HSE06 hybrid DFT gives HZnOF (Pnma, orthorhombic) an a-axis lattice constant of 10.35 angstrom, a lattice parameter b of 3.148 angstrom, a c of 4.704 angstrom, a crystal density of 4.393 g/cm3 and a mean nearest-neighbour distance of 1.460 angstrom. Measurements on it find a = 10.228, b = 3.112, c = 4.716 Å (diffraction, on the paper's own axes).
DFT (PBEsol) gives NbRu5 (Cmmm, orthorhombic) a DOS within ~0.4 eV of E_F of 1.034 states/eV per atom, an arithmetic mean of the Voigt and Reuss shear moduli of 144.6 GPa, an aggregate Young's modulus Y (VRH) of 374.2 GPa, an ω_max(Γ) of the simulation cell of 237.8 cm-1, a Poisson's ratio (Voigt–Reuss–Hill average) of 0.294 and an isotropic aggregate V_P of 6.484 km/s.
DFT (PBEsol) gives Cd2Pb2SnS5 (R3m, rhombohedral) (remark: doubtful) an electron effective mass m* of 0.19 m_0.
r2SCAN meta-GGA gives Ga2BNSb2 (Imm2, orthorhombic) (remark: without LO-TO splitting) a maximum zone-center phonon frequency (no LO-TO splitting) of 862 cm-1.
revPBE0 gives ordered Mg0.75Cd0.25O (P-6m2, hexagonal) a volume of 12.6 Å3/atom.
SG4 predicts that Ca3CdO4 (Cmmm, orthorhombic) has a volume of 13.5 Å3/atom.
PET-OMAD-S+D3(BJ) (machine-learned potential) gives Ag4TiSe4 (I-42m, tetragonal) a ΔE_f of -0.28 eV per atom.
r2SCAN+D3(BJ) predicts that Hf2WAu (Cmmm, orthorhombic) has a DOS within ~0.4 eV of E_F of 0.717 states/eV per atom.
MS1 gives Ba4SbTe2Cl (I4/mmm, tetragonal) a volume of 43.1 Å3/atom.
HSE06 hybrid DFT predicts that Mn3AgAs (P-4m2) (remark: doubtful: it relaxed to a cell whose proportions differ from the given one's by over 8%) has a theoretical energy gap of 0.00 eV.
r2SCAN meta-GGA gives beta-Si3N4 (-2% strain applied along the [0001] axis) a strain energy E_s of 7.164 meV per atom and an applied uniaxial stress (σ > 0 for tension) of -11.17 GPa.
DFT (PBEsol) gives Mg3Zn3S2Se4 (Cm) (+2% uniaxial strain along [010], other dimensions held) a softest optical mode frequency at q = 0 (negative if unstable) of 51.91 cm-1.
HSE06 hybrid DFT gives Pb3Ge5 (Amm2, orthorhombic) ((010) plane strained biaxially by +1.5%) a volume of 30.0 Å3/atom.
r2SCAN meta-GGA predicts that Pt2IBr3 (P1) (-3% biaxial strain in the (001) plane, other dimensions held) has a softest optical mode frequency at q = 0 (negative if unstable) of 35.56 cm-1, a mean clamped-ion dielectric constant of 7.101 and a long-wavelength refractive index n_∞ averaged over polarisation directions of 2.665.
SCAN predicts that ordered Sc0.2Ga0.8N (I-4m2, tetragonal) has a theoretical energy gap of 2.12 eV.
HSE12s gives Ti6HfSiC4 (P-6m2, hexagonal) a volume of 12.6 Å3/atom.